Calculated properties

Formula	Space group	Method	Remark	E_f [eV per atom]	lab value
Ba2 La1 Mn4 O8	Cmmm	PBE+U	-	-2.55	-
Ni1 W1	R-3m	DFT-r2SCAN	doubtful: it includes the strain energy of another functional's geometry	0.32	-
Hf1 Si4 V3	Pmm2	DFT-PBE	-	-0.31	-
Hf3 O8 Ti1	P2/m	MACE-MPA-0 (machine-learned potential)	-	-3.56	-
Al1 As2 Ga1	C222	PET-OMat-S (machine-learned potential)	-	-0.41	-
LiHS (lithium hydrosulfide)	Ama2	AM05	-	-0.78	LiHS (phase not stated): formation enthalpy = -0.869 eV/atom (298 K)
Bi2 Ge2 Te5	R3m	DFT-PBE	doubtful: it includes the strain energy of another functional's geometry	-0.15	Bi2 Ge2 Te5 (P-3m1): formation enthalpy = -0.2418 eV/atom (powder, 298 K, EMF of concentration cells)
Au3 Pt1 Th2	P-6m2	MACE-MPA-0 (machine-learned potential)	-	-0.79	-
Mo3 Ta1	R-3m	DFT-PBEsol	-	-0.10	-
Pb2 S1 Se1	P4/mmm	DFT-PBE	-	-0.54	-
F5 Li2 Ni1	C2/c	PBE+U	-	-2.59	-
TaVCN	R3m	DFT-r2SCAN	doubtful: it includes the strain energy of another functional's geometry	-0.90	-
Mo1 Re1	Pm-3m	PET-OMAD-S (machine-learned potential)	-	0.09	-
Na1 Sn2	Fd-3m	DFT-PBE	-	0.03	Na1 Sn2 (phase not stated): formation enthalpy = -20 kcal/mol (298 K)
Pt1 Si4 V3	Pm	DFT-PBE	doubtful: it includes the strain energy of another functional's geometry	-0.28	-
InS	R3m	PBE+D3(BJ)	doubtful: the reference from which the result counts may be unsound	-0.59	InS (Pnnm): formation enthalpy = -133.9 kJ/mol (298 K)
Mo1 N2 Ti1	P-3m1	SevenNet-l3i5 (machine-learned potential)	-	-0.97	-
O5 Sn2 Zn3	R3m	SevenNet-0 (machine-learned potential)	-	-1.23	-
Ge2 Pb2 Se3 Te3	Cm	PET-OMat-S (machine-learned potential)	-	-0.15	-
F4 Pb1 Sr1	P4/nmm	SevenNet-0+D3(BJ) (machine-learned potential)	-	-3.04	-
Ga1 Rh1 Zr2	Pmmm	DFT-PBEsol	-	-0.63	-
Co3 Ir4 Ru1	P2	PET-OMat-S (machine-learned potential)	-	0.05	-
Ni1 O1 Sr1 Te1	Cmcm	DFT-r2SCAN	doubtful: it includes the strain energy of another functional's geometry	-1.28	-
As2 Ca1 Mg2	P-3m1	SCAN	-	-1.09	-